DFT results

Q: What does QSGW give for w-boron nitride (-1.5% strain applied along the [112̄0] axis)?
A: The calculated lowest direct band-gap energy E_dir is 11.05 eV.
In the lab, BN (hexagonal (layered), P63/mmc) shows a smallest direct gap of 6.42 eV (film, 300 K, photocurrent excitation spectroscopy).

Task: estimate the HSE06 result for SnMoS₂Se₂ (space group P6̄m2, no. 187) (keeping the TiMoS₂Se₂ lattice).
Answer: calculated lowest direct band-gap energy E_dir 1.572 eV

Task: estimate the PBEsol result for Ba₄SSe₃ (space group R3̄m, no. 166).
Answer: calculated lowest direct band-gap energy E_dir 2.027 eV

Q: What does DD-RSH-CAM give for WMoSe₄ (space group R3m, no. 160)?
A: The calculated lowest direct band-gap energy E_dir is 1.676 eV.
Experiment gives WMoSe4 (alloy, P63/mmc) a smallest direct gap of 1.6 eV (80 K, reflectance).

Task: estimate the Hartree-Fock result for Sr2AlNbO6 (space group I4/m) (remark: doubtful).
Answer: calculated lowest direct band-gap energy E_dir 13.21 eV

Task: estimate the LDA result for Zr₂PbGeS₆Se₂ (space group Cm, no. 8).
Answer: calculated lowest direct band-gap energy E_dir 0.617 eV

Q: What does HSE06 give for NaCdP (space group F4̄3m, no. 216) (keeping the NaCdAs lattice)?
A: The calculated lowest direct band-gap energy E_dir is 0.546 eV.

Task: estimate the r2SCAN result for Rb2PdOSe (space group Imm2).
Answer: calculated lowest direct band-gap energy E_dir 1.680 eV

Task: estimate the rVV10 result for SnZnSe₂ (space group P6₃mc, no. 186).
Answer: calculated lowest direct band-gap energy E_dir 0.718 eV

Task: estimate the HSE06 result for Sc₃InN₄ (space group Pm3̄m, no. 221) (-1% strain applied along the [111] axis).
Answer: calculated lowest direct band-gap energy E_dir 1.722 eV

Q: What does HSE06 give for AlN (space group F-43m) (+4.5% uniaxial strain along [001], other dimensions held)?
A: The calculated lowest direct band-gap energy E_dir is 5.075 eV.
Experimentally, AlN (F-43m) has a smallest direct gap of 5.93 eV (film, spectroscopic ellipsometry).

Q: What does LC-ωPBE give for tetragonal SrHfO3 (space group I4/mcm) (-0.75% biaxial strain in the (110) plane)?
A: The calculated lowest direct band-gap energy E_dir is 11.31 eV.
Experimentally, SrHfO3 (Pnma) has a band gap of 6.1 eV (film, spectroscopic ellipsometry).

Task: estimate the HSE06 result for Ca₂SnTe₃ (space group Immm, no. 71) (-1% strain applied along the [010] axis).
Answer: calculated lowest direct band-gap energy E_dir 1.580 eV

Task: estimate the r2SCAN+D3(BJ) result for Al₂Te₅ (space group Cmc2₁, no. 36) ((001)-plane biaxial strain: +2%, cell clamped out of plane).
Answer: calculated lowest direct band-gap energy E_dir 1.347 eV

Task: estimate the DD-RSH-CAM result for Ga₃AlN₄ (space group P4̄3m, no. 215) (+0.8% strain applied along the [001] axis).
Answer: calculated lowest direct band-gap energy E_dir 4.050 eV
Measurements on Ga3AlN4 (alloy, P63mc) find a band gap of 3.95 eV (film, 106 nm, 300 K, spectroscopic ellipsometry).

Task: estimate the r2SCANh result for RbLaSSe (space group R3m, no. 160).
Answer: calculated lowest direct band-gap energy E_dir 3.593 eV

Q: What does N12-SX give for Mg2AlNbO6 (space group Fm-3m)?
A: The calculated lowest direct band-gap energy E_dir is 3.435 eV.

Task: estimate the DD-r2SCANH+SOC result for RbIF₂ (space group P6₃/mmc, no. 194).
Answer: calculated lowest direct band-gap energy E_dir 5.535 eV

Task: estimate the r2SCAN result for CaBe₅P₄ (space group P3̄m1, no. 164).
Answer: calculated lowest direct band-gap energy E_dir 1.756 eV

Task: estimate the WC result for Mg₂HfTiN₄ (space group P2/m, no. 10) (+0.5% strain applied along the [001] axis).
Answer: calculated lowest direct band-gap energy E_dir 0.592 eV

Task: estimate the MS-PBEl result for MgZn₂SeTe₂ (space group P3m1, no. 156) (+3.6% strain applied along the [0001] axis).
Answer: calculated lowest direct band-gap energy E_dir 0.757 eV

Q: What does HSE06 give for B₃AlP₃As (space group Amm2, no. 38) (at a pressure of 1.5 GPa)?
A: The calculated lowest direct band-gap energy E_dir is 0.740 eV.

Q: What does HSE06 give for cesium monoxide (space group Fm3̄m, no. 225)?
A: The calculated lowest direct band-gap energy E_dir is 2.955 eV.
Measurements on Cs2O (R-3m) find a smallest direct gap of 2.2 eV (powder, 4.2 K, optical absorption).

Q: What does GW (G₀W₀@PBE) give for KLiSe (space group P4/nmm, no. 129)?
A: The calculated lowest direct band-gap energy E_dir is 4.285 eV.